tetragonal Sc₄Ru₂LiCu (P4/mmm) (1:1 superlattice) was studied in DFT (PBEsol), where its ΔEf equals -0.38 eV atom⁻¹. orthorhombic BaSrCaSnO (Pmmm) (1:1 superlattice) was studied in DFT (r2SCAN), where its ΔEf equals -1.65 eV atom⁻¹. Within AM05, tetragonal Y₂Co₃RuGe₄ (P4̄m2) (remark: doubtful: it includes the strain energy of another functional's geometry) is found to have a ΔEf of -0.66 eV atom⁻¹. trigonal YLu (P3̄m1) (2:2 superlattice) was studied in r²SCAN+SOC, where its ΔEf equals 0.01 eV atom⁻¹. Within PET-OMat-S (machine-learned potential), rhombohedral MnAsTe₂ (R3̄m) (4:4 superlattice) is found to have a ΔEf of 0.02 eV atom⁻¹. Ir2Pb3 (P-3m1) was studied in PET-OMAD-S (machine-learned potential), where its ΔEf equals 0.34 eV atom⁻¹. CuAu-type copper indium sulfide was studied in hybrid DFT (HSE06), where its ΔEf equals -0.64 eV atom⁻¹. When CuInS2 (I-42d) is measured, the formation enthalpy is -222 kJ/mol (give or take 0.034, from 902 to 1,110 K, by Knudsen-cell mass spectrometry). Within DFT (PBEsol), orthorhombic ordered YSi₁.₅Ge₁.₅ (Amm2) (1:1 superlattice) is found to have a ΔEf of -0.48 eV atom⁻¹. Within RPA@r²SCAN, Ag2Pt (P-3m1) is found to have a ΔEf of -0.01 eV atom⁻¹. Within DFT-LDA, tetragonal silver gallium selenide (AgGaSe₂) (P4̄m2) is found to have a ΔEf of -0.36 eV atom⁻¹. Experimentally, AgGaSe2 (I-42d) has a formation enthalpy of -239.4 kJ/mol (298 K, EMF). Within DFT (PBEsol), monoclinic Sr₂AgMg (P2₁/m) is found to have a ΔEf of -0.14 eV atom⁻¹. trigonal ordered K₀.₅Na₀.₅CuTe₀.₅Se₀.₅ (P3m1) (1:1 superlattice) was studied in optB88-vdW, where its ΔEf equals -0.61 eV atom⁻¹. Within DFT (r2SCAN), monoclinic ordered Zr₀.₅Hf₀.₂₅Ti₀.₂₅Si (Pm) (1:1 superlattice) is found to have a ΔEf of -0.89 eV atom⁻¹. Hf2ZrN (Cmmm) was studied in PET-OMAD-S (machine-learned potential), where its ΔEf equals -1.01 eV atom⁻¹. orthorhombic ordered LaAuAl₀.₅In₀.₅Ga₂ (Pmm2) (2:2 superlattice) was studied in DFT (PBEsol), where its ΔEf equals -0.66 eV atom⁻¹. Within PET-OMAD-S (machine-learned potential), orthorhombic CsAuSe (Cmcm) is found to have a ΔEf of -0.71 eV atom⁻¹. Within DFT (PBEsol), cubic Rb₂ZrBr₆ (Fm3̄m) is found to have a ΔEf of -1.79 eV atom⁻¹. trigonal HfVTe₄ (P3̄m1) (1:1 superlattice) was studied in DFT-LDA, where its ΔEf equals -0.55 eV atom⁻¹. Within vdW-DF3-opt1, monoclinic ordered CaZn₀.₅Cd₀.₅P (Cm) (1:1 superlattice) (remark: doubtful: it includes the strain energy of another functional's geometry) is found to have a ΔEf of -0.77 eV atom⁻¹. rhombohedral Zr₃Ta₃AlIr (R3) (1:1 superlattice) was studied in WC (remark: doubtful: it includes the strain energy of another functional's geometry), where its ΔEf equals -0.30 eV atom⁻¹. trigonal Sr₂AgHgBi₂ (P3m1) (2:2 superlattice) was studied in DFT (PBEsol), where its ΔEf equals -0.60 eV atom⁻¹. Mn2CoNi (Cmmm) was studied in PET-OMat-S (machine-learned potential), where its ΔEf equals 0.02 eV atom⁻¹. Within mBEEF, LaNiGe2 (Cmcm) (remark: doubtful: it includes the strain energy of another functional's geometry) is found to have a ΔEf of -0.83 eV atom⁻¹. tetragonal PtAlIn (P4/mmm) (2:2 superlattice) was studied in DFT (r2SCAN), where its ΔEf equals -0.77 eV atom⁻¹. hexagonal LuTaN₂ (P6₃/mmc) was studied in DFT (r2SCAN), where its ΔEf equals -1.74 eV atom⁻¹. Cr2TiTe4 (C2/m) was studied in DFT (PBEsol), where its ΔEf equals -0.32 eV atom⁻¹. Within DFT (PBEsol), TiCo2CuAlGa (Pmm2) (1 + 1 superlattice) is found to have a ΔEf of -0.39 eV atom⁻¹. Within DFT (PBEsol), orthorhombic ordered Mg₂.₅Cd₂.₅Y (Pmma) (2:2 superlattice) is found to have a ΔEf of -0.16 eV atom⁻¹. TiBr2I2 (Cmmm) was studied in rev-vdW-DF2, where its ΔEf equals -1.24 eV atom⁻¹. δ-vanadium nitride was studied in DFT (PBEsol), where its ΔEf equals -1.20 eV atom⁻¹. In the lab, it shows a formation enthalpy of -217.2 kJ/mol (298 K). monoclinic Ag₂SnAsP (P2/m) (1:1 superlattice) was studied in SevenNet-0 (machine-learned potential), where its ΔEf equals 0.07 eV atom⁻¹. Within DFT (PBEsol), tetragonal ordered Os₄Al₀.₅Ga₀.₅ (P4/m) (1:1 superlattice) is found to have a ΔEf of 0.17 eV atom⁻¹.